Simulation summary

Experiment gives MgWO4 (P2/c) a volume of 11.00 Å³/atom (diffraction). According to PET-OMAD-S+D3(BJ) (machine-learned potential), huanzalaite (MgWO4) has a volume of 10.8 Å³ per atom.
At the MS2 level, Ta3WC4 [Pm-3m] shows a calculated band gap of 0.00 eV.